With SCAN, we obtain for cubic Hf1 Pt1 Sn1 in #216 a unit-cell edge length a of 6.297 Å. In the lab, Hf1 Pt1 Sn1 (F-43m) shows a = 6.31 Å (diffraction). Calculations on rhombohedral Cr1 O2 Pd1 in #166 with AM05 yield a spin moment per Cr atom of 2.10 μB. Experimentally, Cr1 O2 Pd1 (R-3m) has an ordered moment of 2.2 μB (delafossite, single crystal, for Cr, 2 K, single-crystal neutron diffraction).